[HSE06 hybrid DFT] Bi1 La3 O6 (space group #73): computed E_g = 4.03 eV
[r2SCAN+rVV10, harmonic] Ba1 Sb1 Tl2 (space group #123): min. optical phonon freq. at Γ (DFT-r2SCAN, neg. if imag.) = -74 cm⁻¹, frequency of the top phonon branch at Γ at the r2SCAN level, ignoring LO-TO splitting = 112 cm⁻¹, min. cell-doubling phonon freq. (r2SCAN, imaginary as negative) = -30 cm⁻¹, largest-magnitude imaginary frequency in the r2SCAN phonon spectrum (shown as negative, 0 if none) = -74 cm⁻¹, phonon cutoff frequency from r2SCAN = 122 cm⁻¹
[r2SCAN meta-GGA] In1 O6 Y3 (space group #148): average volume per atom = 14.5 Å3/atom
[r2SCAN meta-GGA] Ba6 Ga2 O1(10-4) slab (space group #14): electron work function = 2.44 eV
[DD-r2SCANH with spin-orbit coupling] ordered Mg0.5Cd0.25Zn0.25Se (space group #121): E_g^dir − E_g (DD-r2SCANH) = 0.00 eV
[r2SCAN meta-GGA] Hf1 Pd2(001) slab (space group #139): r2SCAN molecular adsorption energy of H2O = -0.48 eV
[r2SCAN meta-GGA] Ir1 O1 Ti3(131) slab (space group #63): surface energy γ = 2.06 J m-2
[HSE06 hybrid DFT] VO (space group Pmmn): computed E_g = 3.23 eV
[evGW0 from r2SCAN] ordered GeSe0.5S0.5 (space group #26): minimum vertical QP gap in eigenvalue-only self-consistent GW with fixed W (evGW0) = 1.79 eV [measured: GeSe0.5S0.5 (alloy, Pnma): smallest direct gap 1.38 eV (polarised absorption and photoreflectance)]
[r2SCAN+rVV10] In6 Te7(101) slab (space group #11): surface energy γ = 0.35 J m-2
[HSE06 hybrid DFT] Gd1 O2 Rb1 (space group #166): computed min. direct gap = 4.99 eV, computed electronic band gap E_g with SOC included = 4.96 eV
[r2SCAN+U] CaMn2O4 (space group Pbcm): shear modulus G = 79 GPa, elastic modulus = 196 GPa
[a Pourbaix diagram (r2SCAN+rVV10, with tabulated energies of ions and oxides)] Fe1 Ga7 In8 Sb16 (space group #121), pH: 7: energy above the Pourbaix hull at pH = 7 and E = 1.23 V = 4.68 eV per atom, fraction of non-O, non-H atoms dissolved or released as gas at pH 7 and 1.23 V = 0.00 %, V(O-containing solid products)/V(parent) at pH 7, E = 1.23 V = 1.1
[r2SCAN meta-GGA] Au2 Cu2 Zn7 (space group #12): formation energy = -0.15 eV per atom
[r2SCAN meta-GGA] Ca4 Mn2 O7 (space group #64): shear modulus G = 66 GPa, elastic modulus = 166 GPa
[HSEsol] Cs4Sc4AsP7S28 (space group P1): average volume per atom = 26.5 Å3/atom